We ran vdW-DF-cx on Ba$_{2}$Bi$_{2}$O$_{7}$ [C2/m, No. 12] (remark: doubtful) and found that its hole effective mass (harmonic mean over directions) is 2.080 m_0.

When VRe$_{8}$ [I4/mmm, No. 139] is calculated with DFT-r2SCAN, the E$_{f}$ is 0.10 eV/atom.

We ran SevenNet-0 (machine-learned potential) on TiMoCN [R3m, No. 160] and found that its volume is 10.0 Å³ per atom.

When Cr3FeCo4 [I4/mmm] (-3% biaxial strain in the (001) plane) is calculated with DFT-r2SCAN (remark: doubtful), the magnetic moment is 0.00 μB/atom.

When HfV$_{3}$O$_{8}$ [C2/m, No. 12] is calculated with DFT-r2SCAN, the V-site bond length averaged over the 6 nearest neighbours is 1.934 Å.

When LaZn3Al [I4mm] (at 8 GPa) is calculated with SevenNet-0 (machine-learned potential), the volume is 18.2 Å³ per atom.

When C$_{34}$H$_{20}$F$_{4}$O$_{2}$ [P-1, No. 2] (at 1.5 GPa) is calculated with r2SCAN+rVV10 (remark: doubtful), the hole effective mass (harmonic mean over directions) is 1.499 m_0.

We ran optB86b-vdW on TaTiW$_{2}$ [P4$_{2}$/mmc, No. 131] and found that its DOS within ~0.4 eV of E$_{F}$ is 1.174 states/eV per atom.

We ran DFT-r2SCAN on Mo$_{4}$Al [I4/m, No. 87] and found that its E$_{f}$ is -0.13 eV/atom.

We ran HSE12 on ScO2 [C2/m] (-2.4% biaxial strain in the (001) plane) and found that its volume is 10.2 Å³ per atom.

When silver difluoride [Immm, No. 71] (+3% biaxial strain in the (010) plane) is calculated with rev-vdW-DF2, the volume is 14.5 Å³ per atom. Experiment gives unstrained AgF2 (Pbca) a volume of 13.80 Å³/atom (diffraction).

We ran DFT-r2SCAN on MgV2O5 [Cmcm] and found that its volume is 12.6 Å³ per atom.

When Ti$_{2}$VSSe$_{5}$ [P3m1, No. 156] (on the lattice of Hf2VSSe5) is calculated with r2SCAN+D3(BJ), the ⟨d$_{NN}$⟩ is 2.540 Å and the Ti-site bond length averaged over the 6 nearest neighbours is 2.575 Å.

We ran DFT-HSE06 on Cd$_{3}$SnPb$_{2}$As$_{3}$Sb$_{3}$ [Cm, No. 8] and found that its E$_{f}$ is -0.05 eV/atom.

We ran DFT-r2SCAN on Ba2Cr4As4N [Pmmm] (spins ferromagnetic) and found that its cell length a is 3.989 Å, its b lattice parameter is 6.955 Å, its unit-cell parameter c is 8.257 Å, its density is 5.773 g cm⁻³ and its ⟨d$_{NN}$⟩ is 2.471 Å.

We ran r2SCAN+SOC on Hf$_{2}$SnO [Fdd2, No. 43] (at 2 GPa) and found that its DOS within ~0.2 eV of E$_{F}$ is 0.235 states/eV per atom.